Calculated properties

HSE predicts that rhombohedral NiGeF6 in #148 has a computed least direct gap of 6.38 eV and a computed band gap with spin-orbit coupling of 6.36 eV.

Experiment gives WS2 (P63/mmc) a smallest direct gap of 1.97 eV (spectroscopic ellipsometry) and a band gap of 1.4 eV (2H, bulk, indirect). HSE predicts that tungstenite (tungsten disulphide) in #194 has a computed least direct gap of 2.29 eV and a computed band gap with spin-orbit coupling of 1.49 eV.

HSEsol gives tetragonal Tl2SeBr2Cl4 in #87 a computed least direct gap of 3.15 eV, a computed band gap with spin-orbit coupling of 2.78 eV, a density of 5.27 g/cm³ and an energy above competing phases of 6 meV/atom.

HSE gives orthorhombic BaCdO2 in #62 a computed least direct gap of 2.36 eV.

r2SCANh gives monoclinic LaGeS3 in #14 a computed least direct gap of 3.13 eV, a computed band gap with spin-orbit coupling of 2.93 eV, a density of 4.25 g/cm³ and an energy above competing phases of 22 meV/atom.

HSE gives ZnCl2 in I-42d a computed least direct gap of 5.66 eV.

B3LYP predicts that triclinic AgCoF6 in #2 has a computed least direct gap of 2.56 eV, a density of 3.93 g/cm³ and an energy above competing phases of 9 meV/atom.

HSE gives monoclinic BaGdCl5 in #15 a computed least direct gap of 5.23 eV and a computed band gap with spin-orbit coupling of 5.05 eV.

HSE gives tetragonal TmMoO4 in #141 (remark: 4f levels left out) a computed least direct gap of 1.49 eV.

HSE predicts that Cu2ZnGeTe2S2 in C2 has a computed least direct gap of 1.06 eV and a computed band gap with spin-orbit coupling of 0.96 eV.

HSE predicts that KSnO2 in P21/c has a computed least direct gap of 3.44 eV.

Experiment gives GeSe0.5S0.5 (alloy, Pnma) a smallest direct gap of 1.38 eV (polarised absorption and photoreflectance). HSE predicts that monoclinic ordered GeSe0.5S0.5 in #11 has a computed least direct gap of 1.57 eV.

HSE predicts that MgS in F-43m has a computed least direct gap of 4.55 eV.

HSE predicts that tetragonal ordered Sn0.5Ge0.5O2 in #82 has a computed least direct gap of 4.81 eV.

HSE gives orthorhombic Li2PtO2 in #71 a computed least direct gap of 3.76 eV.

HSE predicts that trigonal AlGeO3 in #162 has a computed least direct gap of 5.04 eV and a computed band gap with spin-orbit coupling of 5.04 eV.